First-principles data

MgZn3O4 (Cm), -4.5% biaxial strain in the (100) plane; PBE; electron band mass 0.21 mₑ
Ga2La (#191); PBEsol (remark: without LO-TO splitting); highest Γ-point phonon frequency 249 cm-1
GeNbSi5W2 (#8); PET-OMat-S (machine-learned potential) (remark: without LO-TO splitting); highest Γ-point phonon frequency 402 cm-1
Br2ClIIn2K2 (#99); r2SCAN; ΔHf -1.4 eV/atom
Li3PS3Se (#38); PBE; energy relative to the Cm ordering 2.185 meV per atom
rock-salt LiCl (Fm-3m), +2% biaxial strain in the (110) plane; GW (G₀W₀@PBE); calculated smallest valence-to-conduction band gap at the same k-point 8.979 eV; vs expt.: unstrained LiCl (rock salt, Fm-3m): band gap = 9.4 eV (mostly low-temperature values)
N2SeTh2 (#139); LDA; directionally averaged hole effective mass (harmonic mean) 0.394 mₑ
MoSe8TaW2 (#25); rev-vdW-DF2 (remark: doubtful: it includes the strain energy of another functional's geometry); ΔHf -0.6 eV/atom
rock salt indium(II) telluride; r2SCAN; average volume per atom 30 Å³/atom; vs expt.: volume = 29.22 Å³/atom (diffraction)
NbVS4 (P-6m2); PBE+D3(BJ); ΔHf -1.1 eV/atom
ordered Ta0.5Nb0.5O2 (#113); LDA; N(E) within ~0.4 eV of EF 0.442 states/eV per atom
C2HfSi (#156); LDA; calculated smallest valence-to-conduction band gap at the same k-point 1.189 eV
MgO (Fm-3m); PBE+D3; calculated smallest valence-to-conduction band gap at the same k-point 4.748 eV; vs expt.: band gap = 7.67 eV (rocksalt, direct)
SnW3O8 (R-3); PBEsol; N(E) within ~0.4 eV of EF 0.463 states/eV per atom
Al2In (#139), at 12 GPa; PBEsol; relative volume variation -12.98 %
SiO2 (silicon(IV) oxide) (#181), -1% uniaxial strain along [11-20]; PET-OMAD-S (machine-learned potential); average volume per atom 14 Å³/atom; vs expt.: unstrained SiO2 (P6222): volume = 13.23 Å³/atom (diffraction)
C2Hf3N2Zr (#12), -2.4% biaxial strain in the (001) plane; PET-OMat-S (machine-learned potential); average volume per atom 12 Å³/atom
Ag2CoCu (#40), -2% uniaxial strain along [010]; PBE; calculated bandgap energy 0.0 eV
GaN3Y2 (#139); PET-OMat-S (machine-learned potential); lowest zone-centre optic mode frequency (negative when imaginary) -245.1 cm-1
O5WZr (#107); MACE-MPA-0 (machine-learned potential) (remark: without LO-TO splitting); highest Γ-point phonon frequency 907 cm-1
O4TaTi (#30); PBEsol; average volume per atom 11 Å³/atom
AgAl (#187), +1.6% uniaxial strain along [0001]; PBEsol; average volume per atom 16 Å³/atom; vs expt.: unstrained AgAl (R-3m): volume = 17.18 Å³/atom (diffraction)
Cu2CoSnSe4 (copper cobalt tin selenide) (#42), +3% uniaxial strain along [001]; LDA; N(E) within ~0.4 eV of EF 0.550 states/eV per atom; maximum local spin moment 1.735 Bohr magnetons
ordered Ga0.25Al0.75As (#8), +1.5% shear strain between [001] and [010]; revPBE+D3(BJ); calculated smallest valence-to-conduction band gap at the same k-point 1.129 eV; vs expt.: unstrained Ga0.25Al0.75As (alloy, F-43m): smallest direct gap = 2.42 eV (300 K, Schottky barrier photoresponse)